DFT results

## F6Li2Sn [P-31m]
hybrid DFT (HSE06) results
calculated minimum direct band gap: 7.839 eV

## CdO6SeTi [P312]
B3LYP results
remark: without LO-TO splitting
maximum zone-center phonon frequency (no LO-TO splitting): 702 cm-1

## AsBCa3O3 [P6_3/mmc]
DD-RSH-CAM results
calculated E_gap: 3.59 eV

## P2SiZr [Pm]
hybrid DFT (HSE06) results
D(E) averaged from about 0.2 eV below to about 0.2 eV above E_F: 0.019 states/eV per atom

## BaAuGe [P-6m2]
DFT (PBEsol) results
remark: doubtful: two programs disagree under PBEsol
ρ_ph(300 K) in the ab plane: 69.34 uOhm cm
ρ_ph(300 K) along c: 492.4 uOhm cm
e-ph coupling constant: 1.394

## C2O6SrZn [R-3], (10-10) biaxial strain, ε_∥ = +1.5%, ε_⊥ = 0
DFT (PBEsol) results
static dielectric constant ε_0: 11.9

## ordered TiTa0.5Nb1.5 [P3m1], in the Ti2TaW3 lattice
DFT (r2SCAN) results
D(E) averaged from about 0.2 eV below to about 0.2 eV above E_F: 1.235 states/eV per atom
polarization-averaged intraband plasma energy: 5.276 eV
ħω_p,ab: 4.681 eV
c-axis Drude plasma frequency: 6.299 eV
direction-averaged resistivity scaling figure of merit (ρ_0λ): 7.206 10⁻¹⁶ Ω m²
in-plane ρλ product: 8.651 10⁻¹⁶ Ω m²

## Au2LiZn4 [R-3m]
DFT (r2SCAN) results
D(E) averaged from about 0.2 eV below to about 0.2 eV above E_F: 0.271 states/eV per atom

## AlBSb2 [P-4m2]
DFT (PBEsol) results
remark: without LO-TO splitting
maximum zone-center phonon frequency (no LO-TO splitting): 535 cm-1

## InIrO4 [I4_1md]
r2SCAN+D3(BJ)-ATM+SOC results
mean atomic volume: 11.7 Å3/atom

## Ag5Hf [P4/mmm]
hybrid DFT (HSE06) results
mean atomic volume: 18.4 Å3/atom

## ordered Sc0.5Ga0.25Al0.25N [C2/m], pressurized to 4 GPa
PBEsol on HSE06 bands+SOC results
isotropically averaged electron mobility μ_e at room temperature: 376.6 cm²/(V s)
300 K hole mobility μ_p, avg. over crystal directions: 191.7 cm²/(V s)

## BaAu2Ge2 [I4/mmm]
PET-OMat-S (machine-learned potential) results
formation enthalpy: -0.51 eV/atom

## Ag8B3C [Pm-3m]
hybrid DFT (HSE06) results
D(E) averaged from about 0.4 eV below to about 0.4 eV above E_F: 0.374 states/eV per atom

## AlNbO6Sr2 [I4/m]
MACE-MPA-0 (machine-learned potential) results
mean atomic volume: 12.2 Å3/atom

## Ca2F6Hg [Immm], (001)-plane biaxial strain: +2.4%
DFT (PBEsol) results
strain energy: 5.897 meV atom⁻¹
half-trace of the in-plane stress tensor (compression negative): 2.800 GPa

## Br2Ge [P-3m1]
DFT-LDA results
mean atomic volume: 27.2 Å3/atom
lab value: Br2Ge (P21/c): volume 30.49 Å³/atom (diffraction)

## PdSi2Zr2 [Immm]
MACE-MPA-0 (machine-learned potential) results
mean atomic volume: 17.0 Å3/atom

## Mg2S3Sn [P-3m1]
PET-OMAD-S (machine-learned potential) results
bulk modulus B: 70 GPa

## Zr2Mg [I4/mmm]
DFT (r2SCAN) results
formation enthalpy: -0.01 eV/atom

## wolframite InO4Ta [P2/c], +1% uniaxial strain parallel to [010]
DFT (r2SCAN) results
mean atomic volume: 12.1 Å3/atom
lab value: unstrained InO4Ta (P2/c): volume 11.98 Å³/atom (diffraction)

## AsLaO6Pt [P312]
OFR2 results
harmonic mean of the directional hole effective masses: 2.544 mₑ

## kesterite Cu2Se4SnZn [I-4]
DFT (PBEsol) results
softest optical mode frequency at q = 0 (negative if unstable): 58.90 cm-1

## RhW4 [I4/mmm]
DFT (PBEsol) results
bulk modulus B: 304 GPa